formula & space group & functional & result & lab value \\
\hline
orthorhombic Fe$_{2}$NiIrPt & Imm2 & r²SCAN & maximum on-site magnetic moment 3.38 Bohr magnetons; μ_0M_s 1.51 T; magnitude of the spin polarisation P at the Fermi energy 38 %; magnetic energy difference ΔE = E$_{other}$ − E$_{FM}$ (lowest-energy other order) 12.9 meV per magnetic atom & - \\
MnPd3Ge & P4/nmm & GGA-PBE & maximum on-site magnetic moment 3.80 Bohr magnetons; μ_0M_s 0.00 T; magnitude of the spin polarisation P at the Fermi energy 0.0 %; magnetic energy difference ΔE = E$_{other}$ − E$_{FM}$ (lowest-energy other order) -218 meV per magnetic atom & - \\
EuZn2Ge2 & I4/mmm & r²SCAN & maximum on-site magnetic moment 6.86 Bohr magnetons; μ_0M_s 0.83 T; magnitude of the spin polarisation P at the Fermi energy 47 %; magnetic energy difference ΔE = E$_{other}$ − E$_{FM}$ (lowest-energy other order) 6 meV per magnetic atom & saturation moment per atom = 1.32 μB (powder, in a saturating field, 2 K, magnetization at 5.5 T) \\
monoclinic PbFe$_{2}$O$_{4}$·H$_{2}$O & Cm & r²SCAN+rVV10 & maximum on-site magnetic moment 3.48 Bohr magnetons; μ_0M_s 0.00 T; magnetic energy difference ΔE = E$_{other}$ − E$_{FM}$ (lowest-energy other order) -429.5 meV per magnetic atom & - \\
Ba2MnScO5 & Pnma & r²SCAN+U & maximum on-site magnetic moment 3.29 Bohr magnetons; μ_0M_s 0.00 T; magnetic energy difference ΔE = E$_{other}$ − E$_{FM}$ (lowest-energy other order) -3 meV per magnetic atom & - \\
TiH & C2/m & r²SCAN & maximum on-site magnetic moment 0.46 Bohr magnetons; μ_0M_s 0.00 T; magnitude of the spin polarisation P at the Fermi energy 0.0 %; magnetic energy difference ΔE = E$_{other}$ − E$_{FM}$ (lowest-energy other order) -19.4 meV per magnetic atom & - \\
hexagonal MnNiSi & - & r²SCAN & maximum on-site magnetic moment 3.43 Bohr magnetons; μ_0M_s 0.00 T; magnitude of the spin polarisation P at the Fermi energy 0.0 %; magnetic energy difference ΔE = E$_{other}$ − E$_{FM}$ (lowest-energy other order) -21 meV per magnetic atom & MnNiSi (orthorhombic Co2P type, Pnma): saturation moment per atom = 0.837 μB (powder, Faraday method) \\
orthorhombic LuCmO$_{3}$ & Pnma & r²SCAN & maximum on-site magnetic moment 6.34 Bohr magnetons; μ_0M_s 0.00 T; magnetic energy difference ΔE = E$_{other}$ − E$_{FM}$ (lowest-energy other order) -9 meV per magnetic atom & - \\